Relaxed structures from a DFT study of Co on Ti's site in PbTiO3 (P4mm)

They can include metastable forms and reference structures, such as a clean host or a free molecule. Learned potentials proposed many of the starting structures, and made any amorphous part.

A periodic cell (CoO36Pb12Ti11, net moment 3 μB), relaxed in HSE06 with forces of up to 0.15 eV/Å left:
60
Lattice="7.6846 -3.8423 4.4826 3.8423 7.6846 -4.4826 -3.8423 7.6846 4.4826" pbc="T T T"
Pb 3.873 7.714 -4.346
O 3.856 5.772 -2.806
Ti 5.77 5.779 -2.325
O 1.929 1.917 -0.693
O 1.936 5.742 -0.631
O 5.779 5.783 -0.612
O 1.947 9.608 -0.621
Pb 0.027 3.813 0.133
Pb 3.813 3.815 0.136
Pb 0.016 7.669 0.126
Pb 3.852 7.69 0.142
Pb 7.672 7.692 0.143
Pb 0.017 11.546 0.129
Pb 3.85 11.523 0.141
Pb 7.682 3.849 0.151
O 0.009 9.603 1.643
O 1.922 0.05 1.687
O 5.747 0.008 1.68
O 0.056 1.918 1.689
O 3.782 1.92 1.692
O 7.674 1.926 1.691
O 1.92 3.788 1.681
O 5.75 3.837 1.684
O 9.616 3.85 1.682
O 0.01 5.748 1.665
O 3.835 5.75 1.678
O 7.689 5.757 1.696
O 1.921 7.678 1.685
O 5.755 7.682 1.697
O 3.838 9.601 1.698
O 1.923 11.536 1.688
Co 1.922 1.921 2.142
Ti 9.612 1.922 2.131
Ti 1.923 5.75 2.147
Ti 9.621 5.766 2.149
Ti 1.914 9.607 2.146
Ti 5.749 1.921 2.154
Ti 5.757 5.757 2.155
Ti 5.761 9.609 2.167
O 5.787 -1.915 3.869
O 1.923 1.917 3.871
O 5.746 1.921 3.864
O 1.923 5.742 3.857
O -1.901 5.781 3.856
O 5.753 5.754 3.873
O 1.895 9.606 3.868
O 5.757 9.606 3.884
Pb 3.815 3.821 4.602
Pb -0.032 7.71 4.62
Pb 3.825 7.697 4.613
O 5.765 3.83 6.126
O 3.828 5.763 6.134
O 5.765 7.694 6.129
O 5.774 -0.005 6.163
O 3.839 1.91 6.179
O 1.912 3.841 6.178
O -0.003 5.77 6.167
Ti 5.772 1.921 6.616
Ti 1.921 5.771 6.629
Ti 5.762 5.761 6.562

A periodic cell (CoO36Pb12Ti11, charge +2, net moment 5 μB), relaxed in HSE06:
60
Lattice="7.6846 -3.8423 4.4826 3.8423 7.6846 -4.4826 -3.8423 7.6846 4.4826" pbc="T T T"
Pb 3.869 7.705 -4.365
O 3.858 5.781 -2.772
Ti 5.732 5.723 -2.295
O 1.959 1.893 -0.692
O 1.866 5.652 -0.619
O 5.766 5.766 -0.585
O 1.932 9.606 -0.622
Pb 3.803 3.794 0.113
Pb 0.006 7.679 0.067
Pb 3.864 7.711 0.123
Pb 7.679 7.704 0.136
Pb -0.003 11.528 0.12
Pb 3.848 11.537 0.141
Pb 7.694 3.841 0.154
Pb -0.004 3.82 0.348
O 5.733 0.005 1.637
O 0.045 1.93 1.631
O 0.012 5.721 1.615
O 0.014 9.614 1.616
O 1.928 0.079 1.688
O 3.793 1.894 1.651
O 7.68 1.911 1.659
O 1.891 3.754 1.679
O 5.758 3.82 1.693
O 9.607 3.842 1.704
O 3.817 5.736 1.706
O 7.693 5.766 1.683
O 1.907 7.672 1.671
O 5.752 7.687 1.688
O 3.829 9.593 1.698
O 1.935 11.539 1.728
Co 1.914 1.919 2.117
Ti 5.812 1.934 2.139
Ti 9.608 1.887 2.142
Ti 9.572 5.734 2.149
Ti 1.935 5.817 2.142
Ti 5.744 5.764 2.136
Ti 1.897 9.592 2.146
Ti 5.745 9.602 2.167
O 1.908 1.918 3.845
O 5.86 -1.857 3.874
O 5.82 1.87 3.86
O 1.854 5.823 3.86
O 5.768 5.768 3.851
O -1.815 5.902 3.859
O 1.833 9.541 3.872
O 5.747 9.606 3.879
Pb 3.82 3.824 4.61
Pb 3.838 7.685 4.562
Pb -0.03 7.692 4.841
O 5.777 3.835 6.087
O 3.838 5.759 6.118
O 5.78 7.686 6.115
O 5.795 0.007 6.155
O 3.852 1.927 6.185
O 1.902 3.859 6.178
O -0.006 5.813 6.164
Ti 5.763 1.977 6.618
Ti 1.972 5.761 6.627
Ti 5.785 5.766 6.56

A periodic cell (CoO36Pb12Ti11, charge +2, net moment 5 μB), relaxed in HSE06:
60
Lattice="7.6846 -3.8423 4.4826 3.8423 7.6846 -4.4826 -3.8423 7.6846 4.4826" pbc="T T T"
Pb 3.86 7.707 -4.363
O 3.851 5.777 -2.781
Ti 5.719 5.728 -2.295
O 1.993 1.874 -0.67
O 1.873 5.682 -0.63
O 5.753 5.769 -0.583
O 1.931 9.61 -0.614
Pb 0.008 7.673 0.049
Pb 3.8 3.803 0.131
Pb 7.687 3.841 0.144
Pb -0.008 11.526 0.115
Pb 3.838 7.679 0.154
Pb 7.717 7.679 0.159
Pb 3.818 11.554 0.161
Pb 0.021 3.815 0.325
O 5.726 -0.003 1.617
O 0.003 1.925 1.638
O 7.677 1.899 1.646
O 0.007 5.734 1.599
O 1.902 7.672 1.645
O 0.009 9.616 1.608
O 1.925 0.026 1.655
O 3.827 1.887 1.657
O 1.894 3.819 1.671
O 5.764 3.827 1.708
O 9.592 3.839 1.698
O 3.819 5.756 1.719
O 7.693 5.777 1.676
O 5.76 7.689 1.685
O 3.832 9.588 1.699
O 1.934 11.539 1.72
Ti 5.813 1.931 2.144
Ti 9.604 1.892 2.132
Ti 1.917 5.813 2.147
Ti 5.748 5.769 2.138
Ti 1.896 9.585 2.133
Co 1.919 1.914 2.163
Ti 9.585 5.733 2.156
Ti 5.75 9.603 2.164
O -1.782 5.895 3.849
O 5.831 -1.857 3.856
O 1.912 1.914 3.867
O 5.829 1.861 3.86
O 5.774 5.78 3.857
O 1.82 5.851 3.867
O 1.817 9.513 3.853
O 5.752 9.598 3.879
Pb 3.85 3.85 4.627
Pb 3.84 7.688 4.556
Pb -0.041 7.689 4.868
O 5.794 0.01 6.15
O 5.777 3.845 6.086
O -0.011 5.808 6.148
O 3.849 5.758 6.128
O 5.781 7.679 6.127
O 3.856 1.93 6.186
O 1.905 3.856 6.174
Ti 5.771 1.977 6.607
Ti 1.972 5.756 6.62
Ti 5.798 5.768 6.569

A periodic cell (CoO36Pb12Ti11, charge +3), relaxed in DD-RSH-CAM:
60
Lattice="7.6846 -3.8423 4.4826 3.8423 7.6846 -4.4826 -3.8423 7.6846 4.4826" pbc="T T T"
Pb 3.861 7.696 -4.303
O 3.905 5.673 -2.983
Ti 2.046 9.639 -2.386
Ti 5.682 5.742 -2.334
O 2.239 2.206 -0.728
O 2.327 5.388 -0.733
O 5.416 5.395 -0.653
O 2.215 9.799 -0.688
Pb 0.122 11.532 -0.089
Pb 0.102 3.826 0.007
Pb -0.058 7.673 0.119
Pb 7.707 3.842 0.222
Pb 3.829 7.724 0.178
Pb 7.741 7.676 0.195
Pb 3.849 3.83 0.402
Pb 3.941 11.426 0.386
O 2.017 11.492 1.45
O 1.949 3.837 1.545
O 0.047 9.642 1.494
O 0.038 1.967 1.551
O 0.052 5.739 1.552
O 5.719 3.829 1.689
O 9.707 3.807 1.736
O 3.811 5.66 1.683
O 7.683 5.747 1.72
O 5.707 7.675 1.728
O 5.655 0.008 1.757
O 7.683 1.891 1.772
O 3.777 2.049 1.771
O 1.93 7.708 1.85
O 3.827 9.657 1.767
O 1.902 -0.031 1.881
Ti 9.715 1.831 2.066
Co 1.827 2.049 2.07
Ti 5.763 1.903 2.229
Ti 1.849 5.772 2.187
Ti 5.779 5.77 2.182
Ti 5.782 9.573 2.234
Ti 1.798 9.653 2.157
O 1.461 2.418 3.838
O -1.714 5.605 3.766
O 1.441 10.044 3.828
O 5.73 -1.945 3.882
O 5.748 1.953 3.931
O 1.692 5.537 3.879
O 5.743 5.737 3.882
O 5.777 9.594 3.934
Pb 3.776 3.812 4.624
Pb -0.106 7.701 4.741
Pb 3.869 7.674 4.68
O 5.764 7.666 5.982
O 5.751 -0.006 6.054
O -0.022 5.613 6.116
O 3.832 1.902 6.2
O 1.901 3.821 6.201
O 5.845 3.863 6.174
O 3.838 5.788 6.213
Ti 5.837 5.811 6.543
Ti 5.824 1.9 6.556
Ti 1.938 5.776 6.664

A periodic cell (CoO36Pb12Ti11, charge +3, net moment 4 μB), relaxed in DD-RSH-CAM with forces of up to 0.16 eV/Å left:
60
Lattice="7.6846 -3.8423 4.4826 3.8423 7.6846 -4.4826 -3.8423 7.6846 4.4826" pbc="T T T"
Pb 3.865 7.707 -4.323
O 3.902 5.676 -3.009
Ti 5.659 5.729 -2.335
O 2.274 2.247 -0.773
O 2.342 5.398 -0.769
O 5.358 5.371 -0.651
O 2.233 9.807 -0.715
Pb 0.135 11.519 -0.113
Pb 0.131 3.807 0.004
Pb -0.051 7.666 0.108
Pb 7.696 3.841 0.211
Pb 3.797 7.696 0.217
Pb 7.747 7.671 0.209
Pb 3.843 3.845 0.371
Pb 3.933 11.479 0.452
O 0.027 1.946 1.495
O 1.981 3.896 1.513
O 0.051 5.74 1.543
O 0.054 9.641 1.467
O 1.996 11.495 1.454
O 5.661 0.005 1.738
O 7.672 1.896 1.738
O 3.778 2.016 1.708
O 5.689 3.836 1.676
O 9.698 3.805 1.708
O 3.816 5.695 1.709
O 7.675 5.749 1.714
O 5.708 7.685 1.744
O 3.81 9.679 1.796
O 1.921 -0.07 1.865
O 1.926 7.704 1.853
Ti 9.718 1.836 2.033
Ti 9.732 5.792 2.071
Ti 5.754 1.904 2.2
Ti 1.838 5.749 2.199
Ti 5.765 5.773 2.187
Ti 1.804 9.641 2.158
Ti 5.784 9.58 2.238
Co 1.841 2.026 2.258
O -1.663 5.556 3.769
O 1.459 10.019 3.829
O 5.729 -1.921 3.895
O 5.74 1.962 3.9
O 1.624 5.461 3.886
O 5.753 5.715 3.89
O 5.768 9.598 3.937
O 1.424 2.407 3.957
Pb 3.835 3.841 4.685
Pb -0.115 7.722 4.73
Pb 3.859 7.694 4.668
O 5.763 7.675 5.95
O 5.754 -0.001 6.042
O 3.845 1.906 6.227
O 1.904 3.837 6.244
O 5.846 3.857 6.168
O -0.023 5.62 6.161
O 3.841 5.793 6.215
Ti 5.855 5.827 6.512
Ti 5.846 1.883 6.562
Ti 1.943 5.79 6.678

A periodic cell (CoO36Pb12Ti11, charge +2, net moment 3 μB), relaxed in DD-RSH-CAM with forces of up to 0.14 eV/Å left:
60
Lattice="7.6846 -3.8423 4.4826 3.8423 7.6846 -4.4826 -3.8423 7.6846 4.4826" pbc="T T T"
Pb 3.85 7.672 -4.326
O 3.852 5.776 -2.841
Ti 5.771 5.795 -2.343
O 2.009 2.016 -0.662
O 1.941 9.587 -0.652
O 2.042 5.713 -0.635
O 5.766 5.785 -0.631
Pb 0 3.817 0.107
Pb 7.671 3.845 0.141
Pb 0.006 7.707 0.14
Pb 0.022 11.558 0.114
Pb 3.814 7.665 0.16
Pb 3.834 11.545 0.165
Pb 3.838 3.811 0.349
Pb 7.665 7.724 0.365
O 1.923 0.009 1.613
O 3.821 1.939 1.592
O 1.972 3.807 1.639
O 3.846 5.75 1.623
O 0.004 9.593 1.62
O 1.922 11.542 1.647
O 5.734 0.005 1.667
O 0.022 1.931 1.667
O 7.662 1.917 1.744
O 5.721 3.834 1.684
O 9.604 3.841 1.69
O 0.009 5.732 1.674
O 7.668 5.788 1.665
O 1.934 7.678 1.671
O 5.774 7.68 1.714
O 3.836 9.607 1.724
Co 1.925 1.901 1.912
Ti 9.631 1.907 2.136
Ti 9.656 5.725 2.128
Ti 1.894 5.777 2.133
Ti 1.902 9.651 2.135
Ti 5.77 1.863 2.169
Ti 5.758 5.758 2.154
Ti 5.715 9.643 2.199
O 1.932 5.748 3.829
O -1.89 5.755 3.828
O 1.827 9.712 3.845
O 5.694 -1.841 3.873
O 2.148 1.699 3.924
O 5.66 1.825 3.874
O 5.726 5.731 3.857
O 5.732 9.619 3.902
Pb -0.012 7.678 4.585
Pb 3.836 7.69 4.645
Pb 3.838 3.889 4.684
O 5.716 -0.003 6.122
O 5.752 3.843 6.146
O -0.004 5.748 6.141
O 5.761 7.694 6.124
O 3.832 1.882 6.192
O 1.925 3.845 6.218
O 3.833 5.768 6.161
Ti 5.788 1.948 6.609
Ti 1.887 5.785 6.648
Ti 5.784 5.807 6.596

A periodic cell (CoO36Pb12Ti11, charge +2, net moment 5 μB), relaxed in DD-RSH-CAM with forces of up to 0.14 eV/Å left:
60
Lattice="7.6846 -3.8423 4.4826 3.8423 7.6846 -4.4826 -3.8423 7.6846 4.4826" pbc="T T T"
Pb 3.822 7.673 -4.331
O 3.847 5.778 -2.845
Ti 5.769 5.792 -2.364
O 2.02 2.012 -0.622
O 2.047 5.722 -0.625
O 5.776 5.795 -0.649
O 1.926 9.579 -0.624
Pb -0.011 3.811 0.129
Pb 7.669 3.834 0.138
Pb 0.007 7.713 0.149
Pb 0.013 11.556 0.112
Pb 3.826 11.559 0.149
Pb 3.806 7.662 0.158
Pb 3.849 3.796 0.362
Pb 7.685 7.706 0.376
O 1.932 -0.002 1.604
O 3.898 1.935 1.588
O 1.978 3.824 1.64
O 3.854 5.747 1.611
O -0.004 9.591 1.633
O 1.921 11.541 1.634
O 5.753 -0.006 1.669
O -0.041 1.94 1.667
O 7.672 1.912 1.741
O 5.73 3.844 1.682
O 9.594 3.837 1.698
O 0.002 5.733 1.68
O 7.663 5.782 1.661
O 1.936 7.676 1.66
O 5.776 7.686 1.688
O 3.845 9.608 1.709
Co 1.916 1.875 1.967
Ti 9.629 1.908 2.147
Ti 1.893 5.768 2.124
Ti 5.762 5.763 2.147
Ti 1.908 9.65 2.117
Ti 5.779 1.861 2.173
Ti 9.641 5.724 2.151
Ti 5.717 9.645 2.191
O 2.077 1.771 3.847
O -1.896 5.743 3.833
O 1.942 5.747 3.823
O 1.847 9.716 3.825
O 5.67 -1.846 3.869
O 5.665 1.818 3.883
O 5.726 5.74 3.851
O 5.74 9.616 3.895
Pb 0.009 7.694 4.577
Pb 3.846 3.898 4.686
Pb 3.84 7.687 4.65
O 5.709 -0.002 6.137
O 0.002 5.746 6.129
O 5.765 7.685 6.144
O 3.823 1.889 6.163
O 1.93 3.845 6.212
O 5.747 3.847 6.17
O 3.843 5.765 6.18
Ti 5.782 1.945 6.615
Ti 1.887 5.781 6.644
Ti 5.787 5.803 6.627

A periodic cell (CoO36Pb12Ti11, charge +1, net moment 2 μB), relaxed in DD-RSH-CAM with forces of up to 0.26 eV/Å left:
60
Lattice="7.6846 -3.8423 4.4826 3.8423 7.6846 -4.4826 -3.8423 7.6846 4.4826" pbc="T T T"
Pb 3.86 7.707 -4.299
O 3.84 5.755 -2.816
Ti 5.765 5.783 -2.365
O 5.803 5.807 -0.655
O 1.935 1.911 -0.636
O 1.931 5.799 -0.649
O 1.941 9.605 -0.649
Pb 0.013 3.832 0.155
Pb 3.819 3.824 0.166
Pb 7.665 3.844 0.17
Pb 0.001 7.672 0.163
Pb 3.832 7.654 0.176
Pb 7.676 7.695 0.224
Pb 0.002 11.528 0.154
Pb 3.85 11.521 0.206
O 1.932 -0.028 1.618
O -0.02 1.924 1.634
O 3.868 1.923 1.629
O 1.924 3.868 1.624
O 7.679 5.793 1.648
O 1.942 11.522 1.648
O 5.758 -0.009 1.687
O 7.671 1.919 1.671
O 9.583 3.846 1.668
O 5.772 3.855 1.681
O -0.005 5.765 1.667
O 3.85 5.774 1.663
O 1.924 7.678 1.672
O 5.764 7.693 1.706
O 0.003 9.602 1.674
O 3.85 9.599 1.688
Co 1.927 1.923 2.073
Ti 5.748 1.924 2.146
Ti 9.601 1.926 2.127
Ti 1.916 5.736 2.139
Ti 5.753 5.756 2.149
Ti 9.622 5.761 2.124
Ti 1.927 9.598 2.134
Ti 5.76 9.608 2.187
O 5.713 -1.901 3.85
O -1.881 5.729 3.85
O 1.933 5.713 3.849
O 1.945 9.606 3.84
O 1.935 1.911 3.883
O 5.74 1.936 3.855
O 5.757 5.738 3.857
O 5.747 9.607 3.894
Pb 3.83 7.686 4.648
Pb 3.852 3.862 4.68
Pb -0.003 7.71 4.652
O 5.734 0.01 6.133
O 0.009 5.729 6.108
O 3.834 1.924 6.197
O 1.914 3.834 6.185
O 5.759 3.841 6.167
O 3.839 5.748 6.164
O 5.753 7.679 6.171
Ti 5.771 1.919 6.626
Ti 1.913 5.772 6.626
Ti 5.772 5.769 6.62

A periodic cell (CoO36Pb12Ti11, charge +1, net moment 6 μB), relaxed in DD-RSH-CAM with forces of up to 0.11 eV/Å left:
60
Lattice="7.6846 -3.8423 4.4826 3.8423 7.6846 -4.4826 -3.8423 7.6846 4.4826" pbc="T T T"
Pb 3.822 7.714 -4.316
O 3.841 5.776 -2.819
Ti 5.759 5.8 -2.372
O 5.78 5.81 -0.665
O 1.938 1.923 -0.616
O 1.943 5.791 -0.636
O 1.917 9.595 -0.616
Pb -0.027 3.829 0.163
Pb 3.858 3.814 0.157
Pb 7.673 3.844 0.16
Pb 0.002 7.672 0.163
Pb 3.838 7.657 0.19
Pb 7.674 7.668 0.204
Pb 0.004 11.528 0.163
Pb 3.834 11.547 0.182
O 1.925 0.026 1.619
O -0.063 1.925 1.647
O 3.909 1.919 1.636
O 1.926 3.819 1.628
O 5.778 -0.012 1.686
O 7.684 1.912 1.672
O 9.577 3.843 1.682
O 5.781 3.853 1.687
O -0.001 5.748 1.68
O 3.85 5.758 1.656
O 7.673 5.781 1.66
O 1.93 7.67 1.673
O 5.753 7.687 1.713
O 0.001 9.6 1.682
O 3.849 9.6 1.676
O 1.928 11.536 1.662
Co 1.925 1.922 1.962
Ti 9.603 1.923 2.139
Ti 1.92 5.727 2.125
Ti 1.93 9.601 2.123
Ti 5.764 1.922 2.158
Ti 5.759 5.756 2.161
Ti 9.609 5.757 2.155
Ti 5.757 9.608 2.18
O 5.729 -1.901 3.848
O 1.936 1.919 3.849
O 1.943 5.716 3.832
O 1.949 9.603 3.83
O 5.772 1.93 3.87
O -1.898 5.744 3.854
O 5.751 5.734 3.87
O 5.75 9.604 3.889
Pb 0.022 7.713 4.633
Pb 3.845 7.693 4.648
Pb 3.845 3.855 4.688
O 0.004 5.763 6.121
O 5.731 0.009 6.161
O 3.826 1.926 6.185
O 1.909 3.839 6.184
O 5.758 3.841 6.166
O 3.843 5.741 6.159
O 5.761 7.678 6.175
Ti 5.759 1.922 6.631
Ti 1.918 5.77 6.624
Ti 5.773 5.768 6.635

A periodic cell (CoO36Pb12Ti11, charge -1, net moment 4 μB), relaxed in DD-RSH-CAM with forces of up to 0.20 eV/Å left:
60
Lattice="7.6846 -3.8423 4.4826 3.8423 7.6846 -4.4826 -3.8423 7.6846 4.4826" pbc="T T T"
Pb 3.879 7.722 -4.296
O 3.837 5.75 -2.807
Ti 5.767 5.769 -2.343
O 1.927 1.92 -0.69
O 1.915 5.755 -0.653
O 5.777 5.776 -0.635
O 1.936 9.606 -0.634
Pb 0.008 7.671 0.14
Pb 3.864 7.692 0.144
Pb 7.672 7.694 0.144
Pb 0.008 11.543 0.137
Pb 3.856 11.52 0.14
Pb 0.037 3.804 0.189
Pb 3.801 3.808 0.193
Pb 7.683 3.848 0.151
O 0 9.604 1.648
O 1.919 -0.036 1.673
O 5.772 -0.003 1.682
O -0.038 1.918 1.675
O 3.879 1.92 1.677
O 7.684 1.914 1.657
O 5.776 3.845 1.691
O 9.59 3.837 1.68
O 1.921 3.878 1.675
O 0.001 5.772 1.678
O 3.852 5.77 1.691
O 7.68 5.764 1.673
O 1.919 7.688 1.662
O 5.765 7.68 1.686
O 3.836 9.603 1.678
O 1.917 11.524 1.663
Ti 5.753 1.919 2.148
Ti 9.603 1.919 2.128
Ti 1.926 5.758 2.142
Ti 5.769 5.758 2.146
Ti 9.615 5.767 2.138
Ti 1.915 9.607 2.121
Ti 5.764 9.608 2.121
Co 1.919 1.919 2.268
O 5.766 -1.921 3.841
O -1.915 5.769 3.834
O 1.93 5.751 3.85
O 1.925 9.604 3.827
O 5.754 9.601 3.828
O 5.756 1.923 3.856
O 5.776 5.764 3.853
O 1.925 1.922 4.011
Pb 3.814 3.818 4.612
Pb 3.825 7.692 4.619
Pb -0.046 7.72 4.671
O 5.766 3.839 6.137
O 3.837 5.759 6.142
O 5.759 7.685 6.128
O 5.754 0.007 6.171
O 3.846 1.923 6.165
O 1.919 3.847 6.162
O 0.006 5.752 6.169
Ti 5.769 1.923 6.612
Ti 1.921 5.77 6.619
Ti 5.757 5.759 6.569

A periodic cell (CoO36Pb12Ti11, charge -2, net moment 3 μB), relaxed in DD-RSH-CAM:
60
Lattice="7.6846 -3.8423 4.4826 3.8423 7.6846 -4.4826 -3.8423 7.6846 4.4826" pbc="T T T"
Pb 3.878 7.722 -4.284
O 3.824 5.729 -2.814
Ti 5.774 5.747 -2.346
O 1.918 1.917 -0.689
O 1.904 5.757 -0.666
O 5.776 5.772 -0.63
O 1.936 9.608 -0.633
Pb 7.692 3.847 0.136
Pb 0.001 7.673 0.143
Pb 3.935 7.769 0.111
Pb 7.621 7.754 0.122
Pb -0.003 11.544 0.128
Pb 3.908 11.467 0.118
Pb 0.036 3.805 0.212
Pb 3.795 3.811 0.212
O 7.687 1.905 1.638
O -0.01 9.606 1.642
O 1.912 -0.105 1.659
O 5.783 -0.007 1.684
O -0.101 1.911 1.658
O 3.942 1.925 1.67
O 5.796 3.848 1.689
O 9.572 3.827 1.668
O 1.927 3.949 1.662
O 0.001 5.792 1.678
O 3.866 5.782 1.698
O 7.677 5.763 1.661
O 1.914 7.699 1.653
O 5.775 7.662 1.693
O 3.816 9.604 1.685
O 1.911 11.513 1.655
Ti 5.767 1.919 2.145
Ti 9.599 1.914 2.117
Ti 1.941 5.783 2.142
Ti 5.771 5.753 2.149
Ti 9.595 5.779 2.131
Ti 1.902 9.605 2.12
Ti 5.766 9.61 2.05
Co 1.917 1.918 2.241
O -1.906 5.761 3.847
O 1.922 9.602 3.825
O 5.752 9.592 3.777
O 5.76 -1.919 3.852
O 5.756 1.926 3.863
O 1.936 5.757 3.858
O 5.79 5.769 3.857
O 1.935 1.929 4.231
Pb 3.735 3.736 4.578
Pb 3.836 7.679 4.611
Pb -0.048 7.714 4.693
O 5.77 3.842 6.149
O 3.836 5.765 6.149
O 5.75 7.678 6.114
O 5.75 0.02 6.178
O 3.871 1.93 6.18
O 1.925 3.869 6.179
O 0.015 5.74 6.176
Ti 5.78 1.928 6.626
Ti 5.74 5.744 6.568
Ti 1.925 5.776 6.631

A periodic cell (CoO36Pb12Ti11, charge +3, net moment 2 μB), relaxed in DD-RSH-CAM with forces of up to 0.12 eV/Å left:
60
Lattice="7.6846 -3.8423 4.4826 3.8423 7.6846 -4.4826 -3.8423 7.6846 4.4826" pbc="T T T"
Pb 3.816 7.687 -4.108
O 3.861 5.76 -2.946
Ti 5.724 5.628 -2.344
O 2.095 2.038 -0.727
O 2.268 5.47 -0.663
O 5.375 5.323 -0.648
O 1.993 9.616 -0.636
Pb 0.055 3.811 0.093
Pb -0.005 7.696 0.127
Pb 3.865 11.519 0.114
Pb 7.728 3.815 0.201
Pb 3.826 7.718 0.241
Pb 7.723 7.77 0.187
Pb 3.948 3.878 0.41
O 2.061 3.821 1.538
O 0.013 9.596 1.518
O 1.869 11.539 1.536
O 1.858 0.012 1.641
O 0.057 1.933 1.598
O 3.823 1.972 1.598
O 5.731 0 1.731
O 5.703 3.826 1.731
O 9.69 3.818 1.717
O 0.041 5.724 1.674
O 3.864 5.735 1.656
O 1.947 7.705 1.729
O 7.694 1.924 1.806
O 7.686 5.709 1.759
O 5.747 7.689 1.774
O 3.801 9.662 1.786
Co 1.95 1.946 1.928
Ti 9.666 1.82 2.133
Ti 1.894 5.811 2.149
Ti 1.828 9.705 2.118
Ti 5.794 1.865 2.216
Ti 5.795 5.804 2.206
Ti 9.609 5.793 2.152
Ti 5.748 9.666 2.175
O 1.919 5.748 3.845
O -1.954 5.842 3.813
O 1.508 10.023 3.812
O 5.852 -2.033 3.897
O 1.914 1.928 3.894
O 5.693 1.856 3.912
O 5.734 5.763 3.91
O 5.863 9.759 3.881
Pb 7.674 7.728 4.433
Pb 3.838 3.87 4.644
Pb -0.071 7.68 4.629
Pb 3.807 7.622 4.665
O 5.777 7.691 6.034
O 3.833 1.91 6.14
O 5.785 3.847 6.098
O 1.915 3.863 6.148
O 3.84 5.784 6.129
O 5.752 -0.011 6.168
O -0.063 5.742 6.312
Ti 5.807 5.783 6.54
Ti 5.766 1.942 6.59
Ti 1.903 5.733 6.671

A periodic cell (CoO36Pb12Ti11, charge +3, net moment 6 μB), relaxed in DD-RSH-CAM with forces of up to 0.15 eV/Å left:
60
Lattice="7.6846 -3.8423 4.4826 3.8423 7.6846 -4.4826 -3.8423 7.6846 4.4826" pbc="T T T"
Pb 3.817 7.656 -4.115
O 3.838 5.725 -2.959
Ti 5.715 5.638 -2.346
O 2.085 2.038 -0.686
O 2.267 5.476 -0.674
O 2.001 9.62 -0.659
O 5.373 5.341 -0.645
Pb 0.083 3.833 0.088
Pb -0.005 7.705 0.133
Pb 7.707 3.815 0.186
Pb 3.808 7.728 0.227
Pb 7.746 7.759 0.202
Pb 3.834 11.528 0.153
Pb 3.945 3.902 0.41
O 2.075 3.91 1.549
O 0.003 9.6 1.532
O 1.878 11.531 1.518
O 0.063 1.937 1.591
O 3.823 1.962 1.604
O 1.854 -0.095 1.662
O 5.729 -0.006 1.739
O 5.686 3.835 1.728
O 9.696 3.817 1.697
O 0.036 5.734 1.675
O 7.69 5.719 1.725
O 3.875 5.765 1.666
O 1.938 7.72 1.731
O 7.686 1.931 1.794
O 5.766 7.704 1.754
O 3.81 9.665 1.782
Co 1.943 1.926 1.98
Ti 9.654 1.812 2.124
Ti 9.624 5.788 2.127
Ti 1.822 9.705 2.123
Ti 5.781 1.865 2.206
Ti 1.895 5.822 2.166
Ti 5.798 5.818 2.191
Ti 5.755 9.665 2.181
O 1.912 1.92 3.846
O -1.939 5.81 3.81
O 1.501 10.035 3.811
O 5.843 -2.044 3.897
O 5.69 1.864 3.907
O 1.918 5.769 3.868
O 5.745 5.774 3.895
O 5.859 9.75 3.89
Pb 7.668 7.712 4.437
Pb 3.861 3.877 4.635
Pb -0.067 7.669 4.636
Pb 3.8 7.614 4.668
O 5.758 7.678 6.045
O 5.748 -0.011 6.141
O 3.84 1.914 6.141
O 1.933 3.852 6.148
O 5.79 3.855 6.121
O 3.847 5.782 6.149
O -0.052 5.709 6.299
Ti 5.775 1.944 6.588
Ti 5.804 5.782 6.573
Ti 1.908 5.726 6.67

A periodic cell (CoO36Pb12Ti11, charge +1, net moment 4 μB), relaxed in DD-RSH-CAM with forces of up to 0.21 eV/Å left:
60
Lattice="7.6846 -3.8423 4.4826 3.8423 7.6846 -4.4826 -3.8423 7.6846 4.4826" pbc="T T T"
Pb 3.872 7.678 -4.309
O 3.834 5.738 -2.815
Ti 5.762 5.765 -2.336
O 1.94 5.784 -0.651
O 1.963 9.603 -0.653
O 1.934 1.924 -0.636
O 5.775 5.75 -0.622
Pb 0.031 3.849 0.17
Pb 7.674 3.846 0.169
Pb 3.82 3.853 0.183
Pb 0.002 7.682 0.155
Pb 3.82 7.671 0.186
Pb 7.708 7.673 0.184
Pb -0.002 11.529 0.159
Pb 3.823 11.532 0.181
O 0.028 1.922 1.629
O 3.816 1.923 1.635
O 1.922 -0.062 1.666
O 5.746 -0.002 1.689
O 7.664 1.927 1.681
O 5.748 3.849 1.685
O 9.612 3.842 1.668
O 1.923 3.905 1.666
O -0.009 5.784 1.669
O 3.85 5.788 1.671
O 7.696 5.763 1.68
O 1.928 7.691 1.663
O 5.77 7.691 1.698
O -0.001 9.602 1.666
O 3.845 9.601 1.688
O 1.925 11.518 1.662
Co 1.923 1.921 1.996
Ti 5.741 1.922 2.135
Ti 9.608 1.922 2.126
Ti 1.914 5.762 2.148
Ti 5.762 5.771 2.141
Ti 9.635 5.759 2.121
Ti 1.923 9.607 2.144
Ti 5.765 9.606 2.169
O 5.756 -1.917 3.849
O 5.736 1.926 3.843
O -1.901 5.742 3.837
O 1.922 1.915 3.867
O 1.93 5.772 3.862
O 5.756 5.755 3.852
O 1.926 9.61 3.851
O 5.762 9.6 3.88
Pb 3.861 3.855 4.671
Pb -0.024 7.677 4.663
Pb 3.819 7.688 4.653
O 5.767 -0.001 6.14
O 3.838 5.758 6.149
O 3.843 1.911 6.173
O 1.924 3.83 6.181
O 5.746 3.847 6.151
O 0.004 5.733 6.151
O 5.747 7.68 6.163
Ti 5.765 1.92 6.615
Ti 1.916 5.756 6.623
Ti 5.768 5.77 6.619
